## triclinic FeWCl₆ (space group P1)
r²SCAN+U+rVV10 results
density: 3.86 g/cm^3
energy above the lowest-energy combination of other phases: -9 meV per atom

## double perovskite Ca₂ZnWO₆
r²SCAN results
density: 6.07 g/cm^3
energy above the lowest-energy combination of other phases: 16 meV per atom
energy of cohesion: 5.77 eV per atom

## hexagonal HfPtAl (space group P6₃mc)
r²SCAN results
magnetization M: 0.0 Bohr magnetons per atom

## hexagonal MnSc₂GaO₆ (space group P6̄m2)
r²SCAN results
density: 4.69 g/cm^3
energy above the lowest-energy combination of other phases: 27 meV per atom
energy of cohesion: 6.07 eV per atom

## monoclinic Li₂FeO₃ (space group C2/m), double counting: following, kelvin: 600
PBEsol+DMFT at 600 K, paramagnetic results
DMFT band gap in the paramagnetic phase: 0.9 eV
maximum single-axis long-lived local moment of the paramagnetic phase from DMFT: 3.8 μ_B
highest DMFT-calculated instantaneous local moment along the quantization axis: 3.92 μ_B

## tetragonal RbCoAlAs₂ (space group P4₂/mmc)
r²SCAN+rVV10 results
maximum local magnetic moment: 1.97 μ_B
magnetization: 0.00 T
energy gain of the FM state over the most stable alternative spin configuration: -152 meV per magnetic atom

## monoclinic HfTiN₂Cl₂ (space group P2/c)
HSE results
calculated minimum direct band gap: 2.24 eV

## BaCu2ZrSe4 (space group C2/m)
r²SCAN+rVV10 results
magnetization M: 0.0 Bohr magnetons per atom

## cubic TaOsGe (space group F4̄3m)
r²SCAN results
ΔEf: -0.2 eV per atom

## orthorhombic Eu₃Ge₄ (space group Immm)
GGA-PBE results
volume per atom: 25 Å^3/atom

## hexagonal AuGaO₂ (space group P6₃/mmc)
r²SCAN results
ΔEf: -1.3 eV per atom

## rhombohedral Ba₂Mg₁₅Al₂ (space group R3̄m)
r²SCAN results
ΔEf: -0.1 eV per atom

## trigonal CuScS₂ (space group P3m1)
r²SCANh results
volume per atom: 18 Å^3/atom
observed: volume = 18.40 Å³/atom (diffraction)

## tetragonal Hf₅NiAu₄ (space group P4/n)
GGA-PBE results
magnetization M: 0.0 Bohr magnetons per atom

## monoclinic P₂TeO₇ (space group P2₁)
r²SCAN results
ΔEf: -1.9 eV per atom
observed: P2TeO7 (phase not stated): formation enthalpy = -1925.9 kJ/mol (298 K)

## BaLaAgS3 (space group Cmcm)
r²SCAN results
density: 5.03 g/cm^3
energy above the lowest-energy combination of other phases: -18 meV per atom
energy of cohesion: 4.88 eV per atom